When Re2MoO9 (Cmmm) is calculated with PBEsol, the a is 7.345 angstrom, the cell length b is 12.78 angstrom and the lattice parameter c is 3.771 angstrom.
When a C-on-N substitution (C$_{\mathrm{N}}$) (next to 2 Mo and 4 Nb) in niobium molybdenum nitride NbMoN$_2$ (Pmm2, no. 25) (6.25% C) is calculated with r2SCAN, the a is 2.850 angstrom, the cell length b is 2.914 angstrom, the lattice parameter c is 5.043 angstrom, the average distance from the dopant site to its 6 nearest neighbors is 2.207 angstrom and the change in average atomic volume is 0.205 %.
We ran PBEsol on lithium indate (I4$_1$/amd, no. 141) and found that its a is 4.334 angstrom, its lattice parameter c is 9.284 angstrom, its crystal density is 5.856 g/cm^3, its average nearest-neighbor distance is 2.172 angstrom and its shortest nearest-neighbor distance is 2.172 angstrom. When it is measured, a = 4.312, c = 9.342 Å (single crystal, diffraction).
When a Fe-on-Zn substitution (Fe$_{\mathrm{Zn}}$) (site 3 of 3) in magnesium zinc oxide MgZnO$_2$ (P3m1, no. 156) (1 in 9) is calculated with PBEsol, the a is 3.232 angstrom, the lattice parameter c is 15.79 angstrom, the average distance from the dopant site to its 4 nearest neighbors is 1.961 angstrom and the change in average atomic volume is 0.250 %.
We ran PBE+D3(BJ) on Ga$_2$SSe (P6$_3$mc, no. 186) (under -1.5% of biaxial strain in the (0001) plane) and found that its a is 3.625 angstrom and its lattice parameter c is 15.87 angstrom.
We ran r2SCAN on a Ta-on-Mo substitution (Ta$_{\mathrm{Mo}}$) in wulfenite (lead molybdenum oxide) (1 in 4) and found that its a is 5.425 angstrom, its lattice parameter c is 11.85 angstrom, its average distance from the dopant site to its 4 nearest neighbors is 1.869 angstrom and its change in average atomic volume is -2.872 %.
When spinel CdGa2O4 (Fd-3m) is calculated with r2SCAN, the a is 8.614 angstrom. Experimentally, it has a = 8.601 Å (diffraction).
When VTaC2 (P4/mmm) is calculated with PBE, the a is 3.078 angstrom, the lattice parameter c is 4.333 angstrom, the crystal density is 10.35 g/cm^3, the average nearest-neighbor distance is 2.167 angstrom and the shortest nearest-neighbor distance is 2.167 angstrom.
When N substituting for O (site 2 of 2) in GaAlO3 (R32) (4.17% N) is calculated with PBE, the a is 4.945 angstrom, the lattice parameter c is 13.37 angstrom, the average distance from the dopant site to its 4 nearest neighbors is 1.999 angstrom and the change in average atomic volume is 0.589 %.
We ran r2SCAN on a Cd-on-Al substitution (Cd$_{\mathrm{Al}}$) (next to 8 Al, 3 Mo and 1 Ti) in intermetallic TiMoAl$_6$ (C2/m, no. 12) (1 in 18) and found that its a is 9.326 angstrom, its cell length b is 3.785 angstrom, its lattice parameter c is 7.640 angstrom, its average distance from the dopant site to its 12 nearest neighbors is 2.830 angstrom and its change in average atomic volume is 1.562 %.
When a Hg-on-In substitution (Hg$_{\mathrm{In}}$) (site 2 of 3) in intermetallic Th$_3$In$_5$ (Cmcm, no. 63) (1 in 20) is calculated with r2SCAN, the a is 10.31 angstrom, the cell length b is 8.278 angstrom, the lattice parameter c is 10.39 angstrom, the average distance from the dopant site to its 10 nearest neighbors is 3.264 angstrom and the change in average atomic volume is -0.235 %.
When an As-on-S substitution (As$_{\mathrm{S}}$) (site 7 of 7) in Mo$_2$S$_7$TeW$_2$ (P1, no. 1) (1 in 14) is calculated with rVV10, the a is 3.251 angstrom, the cell length b is 5.617 angstrom, the lattice parameter c is 13.31 angstrom, the average distance from the dopant site to its 3 nearest neighbors is 2.627 angstrom and the change in average atomic volume is 0.109 %.
When tungsten(IV) oxide (Fddd, no. 70) is calculated with LDA, the a is 5.573 angstrom, the cell length b is 5.579 angstrom, the lattice parameter c is 8.113 angstrom, the crystal density is 11.37 g/cm^3, the average nearest-neighbor distance is 1.972 angstrom and the average distance d$_{avg}$ from W to the 6 nearest atoms is 2.010 angstrom. In experiments on WO2 (MoO2 type, monoclinic, P21/c), the density is 10.82 g/cm³ (X-ray).
We ran PBE on α-quartz SiO2 (P3121) and found that its a is 5.029 angstrom and its lattice parameter c is 5.518 angstrom. In the lab, SiO2 (P3121) shows a = 4.913, c = 5.405 Å (quartz, 298 K).
We ran PBEsol on a Si-on-Ga substitution (Si$_{\mathrm{Ga}}$) (site 1 of 2) in defect chalcopyrite mercury gallium sulfide (under +1% of biaxial strain in the (001) plane, 10% Si) and found that its a is 5.566 angstrom, its lattice parameter c is 10.11 angstrom, its average distance from the dopant site to its 4 nearest neighbors is 2.150 angstrom and its change in average atomic volume is -0.048 %.
We ran PBE on a Cu-on-Pb substitution (Cu$_{\mathrm{Pb}}$) in lead nickel tin sulfide PbNi$_3$SnS$_2$ (R$\bar{3}$m, no. 166) (1 in 4) and found that its a is 5.481 angstrom, its lattice parameter c is 13.73 angstrom, its average distance from the dopant site to its 6 nearest neighbors is 2.698 angstrom and its change in average atomic volume is -3.475 %.
We ran PBEsol on an I-on-Cl substitution (I$_{\mathrm{Cl}}$) (site 2 of 2) in As$_2$Br$_3$Ca$_6$Cl$_3$ (P$\bar{4}$m2, no. 115) (1 in 6) and found that its a is 5.841 angstrom, its lattice parameter c is 11.52 angstrom, its average distance from the dopant site to its 4 nearest neighbors is 3.047 angstrom and its change in average atomic volume is 1.846 %.
When Sb$_2$Sn$_2$Te$_5$ (R3m, no. 160) is calculated with r²SCAN+rVV10, the a is 4.339 angstrom and the lattice parameter c is 54.86 angstrom.
When Ge substituting for As (site 1 of 2) in Pd2As (P-62m) (11.1% Ge) is calculated with r2SCAN, the a is 6.682 angstrom, the lattice parameter c is 3.632 angstrom, the average distance from the dopant site to its 9 nearest neighbors is 2.615 angstrom and the change in average atomic volume is -0.405 %.
We ran PBE on CGe$_2$Si$_3$ (Cm, no. 8) and found that its a is 15.84 angstrom, its cell length b is 3.637 angstrom and its lattice parameter c is 7.385 angstrom.
When an Al-on-Si substitution (Al$_{\mathrm{Si}}$) in Ge$_3$Si (R3m, no. 160) (1 in 7) is calculated with PBEsol, the a is 3.975 angstrom, the lattice parameter c is 19.60 angstrom, the average distance from the dopant site to its 4 nearest neighbors is 2.466 angstrom and the change in average atomic volume is 0.789 %.
We ran PBEsol on In3GaPAs3 (R3m) and found that its a is 4.193 angstrom and its lattice parameter c is 41.26 angstrom.
We ran PBE+D3(BJ) on 1T-titanium(IV) selenide (under -3.6% of biaxial strain in the (0001) plane) and found that its a is 3.357 angstrom and its lattice parameter c is 5.980 angstrom. Measurements on unstrained TiSe2 (trigonal C6, P-3m1) find a = 3.548, c = 5.988 Å (298 K).
When the lanthanum gallium aluminum oxide La$_2$GaAlO$_6$ (R$\bar{3}$, no. 148) is calculated with PBE, the a is 5.505 angstrom and the lattice parameter c is 13.33 angstrom.
When a N-on-O substitution (N$_{\mathrm{O}}$) in antiperovskite Ca$_3$OPb (Pm$\bar{3}$m, no. 221) (1 in 7) is calculated with r2SCAN, the a is 4.854 angstrom, the average distance from the dopant site to its 6 nearest neighbors is 2.389 angstrom and the change in average atomic volume is 0.472 %.
We ran r2SCAN on the titanium tantalum niobium carbide TiTa$_2$NbC$_4$ (Cmmm, no. 65) and found that its a is 6.286 angstrom, its cell length b is 8.870 angstrom and its lattice parameter c is 3.140 angstrom.
When a (100) slab of intermetallic IrRh$_5$ (about 13 Å thick ({111} on the underlying cubic axes)) is calculated with PBE, the a is 2.712 angstrom, the cell length b is 4.698 angstrom, the average nearest-neighbor distance is 2.679 angstrom and the distance between the outermost atomic planes is 10.99 angstrom.
We ran PBEsol on α-quartz germanium(IV) oxide (P3$_2$21, no. 154) and found that its a is 4.980 angstrom, its lattice parameter c is 5.717 angstrom, its crystal density is 4.245 g/cm^3, its average nearest-neighbor distance is 1.769 angstrom and its shortest nearest-neighbor distance is 1.769 angstrom. When it is measured, a = 4.987, c = 5.652 Å (alpha-quartz type, 300 K, diffraction) and the density is 4.25 g/cm³ (hexagonal, 298 K).
We ran PBE+D3(BJ) on the lutetium lanthanum telluride LuLaTe$_6$ (Amm2, no. 38) and found that its a is 4.307 angstrom, its cell length b is 4.324 angstrom, its lattice parameter c is 25.51 angstrom, its crystal density is 7.547 g/cm^3, its average nearest-neighbor distance is 3.104 angstrom and its mean interlayer d-spacing is 12.75 angstrom.
We ran PBE+D3(BJ) on a Sb-on-S substitution (Sb$_{\mathrm{S}}$) in PtSTe (P3m1, no. 156) (11.1% Sb) and found that its a is 3.856 angstrom, its lattice parameter c is 4.820 angstrom, its average distance from the dopant site to its 3 nearest neighbors is 2.630 angstrom and its change in average atomic volume is 2.917 %.
When the aluminum vanadium nitride Al$_3$V$_3$N$_8$ (R3, no. 146) is calculated with PBEsol, the a is 9.699 angstrom and the lattice parameter c is 5.855 angstrom.
When wurtzite boron monoarsenide (P6$_3$mc, no. 186) is calculated with PBEsol, the a is 3.354 angstrom, the lattice parameter c is 5.553 angstrom, the crystal density is 5.261 g/cm^3, the average nearest-neighbor distance is 2.059 angstrom and the average distance d$_{avg}$ from As to the 4 nearest atoms is 2.064 angstrom. In experiments on BAs (F-43m), the density is 5.22 g/cm³.